FeTaTe4 (P2/m) by DFT (PBE) -> density of states N(E) averaged over approximately EF ± 0.2 eV 0.507 states/eV per atom, spin polarization P close to the Fermi level -35.89 %, maximum atom-resolved spin moment 0.870 Bohr magnetons
Ga5Al2P2As5 (No. 160), +3% uniaxial strain along [1-100], other dimensions held by DFT (PBE) -> calculated Eg (direct) 0.380 eV
ScInGa2O6 (No. 156), +0.5% biaxial strain in the (0001) plane by PET-OMat-S+D3(BJ) (machine-learned potential) -> E_strain 0.648 meV/atom, avg. in-plane stress (+ = tension) 1.754 GPa
InGaP2 (Pmn21) by optB88-vdW -> calculated VBM–CBM gap 0.67 eV [measured: InGaP2 (phase not stated): band gap 1.83 eV (p-type)]
MgCu3 (No. 65) by DFT (PBE) -> crystal density 6.561 g/cc, mean nearest-neighbor separation 2.629 Å, unit cell dimension a 5.504 Å, length of lattice vector b 6.873 Å, c-axis lattice parameter 2.876 Å, mean bond length between the Cu site and its 12 nearest neighbours 2.691 Å
wurtzite GaAs (No. 186), -1.6% uniaxial strain along [1-100] by Tersoff (force field) -> average volume per atom 22.4 Å³/atom [measured: unstrained GaAs (F-43m): volume 22.59 Å³/atom (diffraction)]
YNi5 (P6/mmm) by DFT (PBEsol) -> magnetization M 0.22 μB/atom
ordered Ge2.5Si0.5N4 (No. 6), +1% uniaxial strain along [010] by HSE06@PBE -> calculated VBM–CBM gap 3.93 eV
Al2O3 (No. 160), -3% biaxial strain in the (0001) plane, other dimensions held by DFT (PBE) -> orientationally averaged effective hole mass (harmonic average) 0.797 m_e, E_strain 33.58 meV/atom, avg. in-plane stress (+ = tension) -20.50 GPa
Nb3W2Mo2 (No. 42), +2.25% biaxial strain in the (001) plane, other dimensions held by LAK -> density of states N(E) averaged over approximately EF ± 0.2 eV 0.703 states/eV per atom
Mn2Ni2Ir2O9 (P-3c1) by PBE+U -> unit cell dimension a 5.168 Å, c-axis lattice parameter 14.09 Å
HfWO5 (No. 6), +3% biaxial strain in the (100) plane, other dimensions held by DFT (PBE) (remark: doubtful) -> E_strain 24.42 meV/atom